Simulation summary

When L12 Ni3Mn (#221) (in the unit cell of Ni3Pd) is calculated with r²SCAN, the lowest zone-center optical phonon frequency (negative if imaginary) is 195.9 cm^-1.
We ran WC on cubic Ba3CaAu (#221) and found that its computed band gap is 0.00 eV.
We ran r²SCAN on tetragonal Zn4HgO5 (#87) and found that its lowest zone-center optical phonon frequency (negative if imaginary) is -65.86 cm^-1.
When Y2InTaO7 (Ama2) is calculated with r²SCAN, the mean atomic volume is 12.9 Å³/atom.
We ran HISS on tetragonal ZrSiO4 (#88) (in the unit cell of ZrGeO4) and found that its computed min. direct gap is 6.682 eV.
We ran GGA-PBEsol on Ge3SnSeTe3 (P4/mmm) and found that its modulus of rigidity (Hill average) is 38.18 GPa, its VRH-averaged elastic modulus E is 92.76 GPa, its c11 is 102.5 GPa, its c12 is 56.94 GPa, its c13 is 2.91 GPa and its c33 is 157.2 GPa.
We ran SevenNet-l3i5 (machine-learned potential) on tetragonal AuB (#139) (in the unit cell of PtB) (remark: without LO-TO splitting) and found that its maximum zone-center phonon frequency (no LO-TO splitting) is 943 cm^-1.
We ran GGA-PBEsol on monoclinic B5P2AsBi2 (#5) (at a pressure of 10 GPa) and found that its lowest zone-center optical phonon frequency (negative if imaginary) is 121.7 cm^-1, its mean high-frequency relative permittivity is 12.43 and its direction-averaged n(0) is 3.525.
In the lab, unstrained NbRhSn (F-43m) shows a volume of 19.21 Å³/atom (diffraction). We ran r²SCAN on half-Heusler NbRhSn (+0.75% uniaxial deformation along [111]) and found that its mean atomic volume is 19.6 Å³/atom.
When unstrained Cu2CdSnSe4 (I-42m) is measured, the band gap is 0.89 eV. When stannite Cu2CdSnSe4 (+3% uniaxial deformation along [001]) is calculated with HSEsol, the computed min. direct gap is 0.652 eV, the total energy per atom referenced to zero strain is 2.792 meV/atom and the axial stress under uniaxial loading (tensile positive) is 1.303 GPa.
We ran r²SCAN on orthorhombic AlB2PAs2 (#44) (at a pressure of 5 GPa) and found that its mean atomic volume is 15.2 Å³/atom.
We ran r²SCAN on orthorhombic CN (#58) (-4.5% equibiaxial strain in (010)) and found that its total energy per atom referenced to zero strain is 87.34 meV/atom and its mean in-plane stress (negative in compression) is -53.39 GPa.
When 1T-TiTe2 (#164) is calculated with HSE06+D3(BJ), the density of states within about 0.2 eV of the Fermi energy is 0.309 states/eV per atom and the Fermi velocity averaged over the Fermi surface is 5.581 10⁵ m/s.
When cubic TiAuCuZn (#216) is calculated with GGA-PBEsol (remark: without LO-TO splitting), the maximum zone-center phonon frequency (no LO-TO splitting) is 224 cm^-1.
When orthorhombic Li2CdCl2Br2 (#65) is calculated with PET-MAD-S 1.6 (machine-learned potential), the mean atomic volume is 22.6 Å³/atom.
When monoclinic Ba2YAu5S6 (#12) is calculated with WC (remark: doubtful: it includes the strain energy of another functional's geometry), the E_form is -0.94 eV/atom.
When tetragonal CuGaSiSe4 (#82) is calculated with GGA-PBEsol, the lowest zone-center optical phonon frequency (negative if imaginary) is 72.59 cm^-1, the mean high-frequency relative permittivity is 8.934 and the direction-averaged n(0) is 2.989.
We ran r²SCAN on MgTaIr2 (Pmmm) and found that its E_form is -0.62 eV/atom.
When trigonal CaPbSeO6 (#149) is calculated with r²SCAN+rVV10, the mean atomic volume is 13.0 Å³/atom.
We ran MS2 on orthorhombic FrCs3I4 (#65) (in the unit cell of FrCs3Br4) and found that its computed min. direct gap is 4.532 eV.
When orthorhombic Nb2Mo3Si (#65) is calculated with HISS, the computed band gap is 0.00 eV.
We ran BEEF-vdW on orthorhombic Ag2PbSeTe2 (#36) and found that its density of states within about 0.4 eV of the Fermi energy is 0.556 states/eV per atom.
We ran GGA-PBEsol on KRbS (P63/mmc) and found that its reciprocal of the direction-averaged inverse hole effective mass is 0.686 m_0.
When cubic CrTaF6 (#225) is calculated with PET-OMat-S (machine-learned potential) (remark: without LO-TO splitting), the maximum zone-center phonon frequency (no LO-TO splitting) is 566 cm^-1.